First-principles data

With DFT-HSE06, we obtain for the neutral Va$_{\mathrm{V}}$ defect (site 2 of 2) in V$_4$GeSiN$_2$ [P$\bar{6}$m2] (supercell size: 32 atoms, reference: pure elements) (remark: doubtful: it includes the strain energy of another functional's geometry) a formation energy of 1.00 eV.
With PET-OMat-S (machine-learned potential), we obtain for MgYCuP2 [P3m1] (remark: without LO-TO splitting) a highest-frequency Γ mode without LO–TO splitting of 353 1/cm.
Calculations on an isolated sheet of AgInP$_2$Se$_6$ [P$\bar{3}$1c] (layer count 4) with r2SCAN+D3(BJ) yield a VBM depth below vacuum of 5.62 eV.
Calculations on ZrCo$_3$B$_2$ [P6/mmm] with DFT-r2SCAN yield a DOS near E$_F$ (about ±0.4 eV) of 0.485 states/eV per atom.
Calculations on a (1 0 0)-oriented Ca$_2$CdAsBi surface [Cmc2$_1$] (8.9 Å slab) with DFT-HSE06 yield a calculated energy gap of 0.59 eV.
Calculations on Pb substituting for Al (8-fold site) in MnIr2Al3 [P4/mmm] (1 in 12) with DFT-PBEsol (remark: doubtful: it relaxed to a cell whose proportions differ from the given one's by over 8%) yield a DOS near E$_F$ (about ±0.4 eV) of 0.465 states/eV per atom, a spin polarization near the Fermi level of -57.64 %, a net spin magnetic moment per cell of 5.27 μ_B and a maximum local spin moment of 1.401 μ_B.
Calculations on a (11$\bar{2}$0)-oriented CaAu$_2$AgAl$_2$ surface [P$\bar{3}$m1] (4.4 Å slab) with DFT-r2SCAN yield a surface energy per unit area of 1.05 J/m².
With r2SCAN+D4, we obtain for a (1 0 1)-oriented Rb$_2$TeO$_2$F$_4$ surface [I4/m] (15.3 Å slab) an electron affinity χ of 2.50 eV.
With r2SCAN-L, we obtain for Ti$_3$In$_2$ [R$\bar{3}$m] a magnetic moment of 0.32 Bohr magnetons per atom.
Calculations on the neutral Vac$_{\mathrm{In}}$ defect (next to 2 As and 2 Sb) in In$_2$B$_2$As$_3$Sb [Cm] (supercell size: 48 atoms) with DFT-PBEsol yield a DOS near E$_F$ (about ±0.4 eV) of 0.105 states/eV per atom.
Calculations on YRhAl4Ge2 [R-3m] with DFT-HSE06 (remark: doubtful: it includes the strain energy of another functional's geometry) yield a ΔH$_f$ of -0.71 eV atom⁻¹.
Calculations on a neutral Pd-on-Ir antisite in Y3Ir2Pd [Cmmm] (24-atom cell) with v2-sregTM yield a DOS near E$_F$ (about ±0.4 eV) of 0.482 states/eV per atom.
With DFT-PBEsol, we obtain for the neutral In$_{\mathrm{Zn}}$ defect in Hf$_4$ZnInN$_2$ [P$\bar{6}$m2] (supercell size: 32 atoms) a DOS near E$_F$ (about ±0.4 eV) of 0.324 states/eV per atom.
With SevenNet-0 (machine-learned potential), we obtain for the In$_{\mathrm{Al}}$ defect in TiCu$_3$Al$_2$ [P6$_3$/mmc] (1 of 12 replaced) a substitution energy E$_{sub}$ of 0.74 eV.
Calculations on the neutral Vac$_{\mathrm{Ti}}$ defect in MgLu$_2$TiO$_6$ [P2$_1$/c] (supercell size: 40 atoms) with AM05 yield a net spin magnetic moment per cell of 4 μ_B and a maximum local spin moment of 0.583 μ_B.
With DFT-r2SCAN, we obtain for the Si$_{\mathrm{N}}$ defect (site 2 of 2) in orthorhombic MgGeN$_2$ [Pna2$_1$] (1 of 16 replaced) a calculated largest energy gap near the Fermi level of 0.988 eV and a calculated ε(lowest unoccupied) − ε(highest occupied) of 0.988 eV. In experiments on MgGeN2 (Pna21), the band gap is 4.28 eV (film, optical transmittance).